Calculated properties

With HISS, we obtain for CrReB$_{2}$ (Amm2) a transverse sound velocity v$_{t}$ of the polycrystalline aggregate of 4.297 km s⁻¹ and a Debye temperature from elastic constants of 685.8 K.

With HSE06+D3(BJ), we obtain for As$_{5}$P$_{3}$ (P3m1) a volume per atom of 20.7 Å³/atom.

With r²SCAN, we obtain for Sc4Sb3S (Cmmm) (on the lattice of Sc4As3S) a mean distance to the closest neighbouring atom of 2.654 angstrom and a mean distance between the antimony site and the 6 closest atoms of 2.743 angstrom.

Calculations on Al$_{3}$Ag$_{2}$CuS$_{6}$ (C2) with LDA (remark: doubtful: it includes the strain energy of another functional's geometry) yield a ΔE$_{mix}$ vs. P$\bar{4}$m2 CuAlS$_{2}$ and P$\bar{4}$m2 AgAlS$_{2}$ of 9.062 meV atom⁻¹.

With BLYP, we obtain for wurtzite gallium phosphide (biaxially strained by +1.5% in the (11$\bar{2}$0) plane) a total energy per atom referenced to zero strain of 4.608 meV atom⁻¹ and an average of the two in-plane principal stresses (tension taken as positive) of 2.190 GPa.

With PBEsol, we obtain for rock-salt MgS (Fm-3m) (remark: without LO-TO splitting) a highest optical phonon frequency at Γ of 244 cm⁻¹. Experiment gives it a highest zone-centre phonon of 240 cm⁻¹ (infrared spectroscopy).

With HSE06@PBE, we obtain for LiCsCl$_{2}$ (P4/nmm) a computed band-gap energy of 6.46 eV.

With r²SCAN, we obtain for Ga$_{4}$InP$_{5}$ (R3m) (uniaxial strain ε = -2% along [0001]) a static relative permittivity of 11.7.

With r²SCAN, we obtain for Ir6Cu3Mg2Zn (Cmm2) an average nearest-neighbor distance around Mg (CN = 12) of 2.748 angstrom.

Calculations on Zn$_{2}$Ni$_{2}$Ge (P$\bar{3}$m1) with PBEsol (remark: without LO-TO splitting) yield a highest optical phonon frequency at Γ of 275 cm⁻¹.

With optB88-vdW, we obtain for Pt$_{2}$NbMg (P4/mmm) a minimum optical phonon frequency ω$_{min}$ at the Γ point (imaginary modes negative) of 88.19 cm⁻¹.

With LDA, we obtain for Sc$_{2}$SbAsSe$_{6}$ (Pm) a conduction-band effective mass of 0.71 m_0.

With PET-OMAD-S (machine-learned potential), we obtain for Ta2SiGe (P2/m) a compression modulus of 175 GPa.

Calculations on Ni$_{9}$Pt$_{2}$Mn (P$\bar{3}$m1) with PBEsol+SOC (remark: doubtful: it includes the strain energy of another functional's geometry) yield a ΔE$_{mix}$ vs. Pm$\bar{3}$m MnNi$_{3}$ and Pm$\bar{3}$m PtNi$_{3}$ of 6.464 meV atom⁻¹.

With r²SCAN, we obtain for Sc$_{4}$GaN$_{5}$ (Imm2) (remark: doubtful) a conduction-band effective mass of 0.95 m_0.

Calculations on L11 PtCu (R-3m) with rev-vdW-DF2 yield a volume per atom of 13.9 Å³/atom.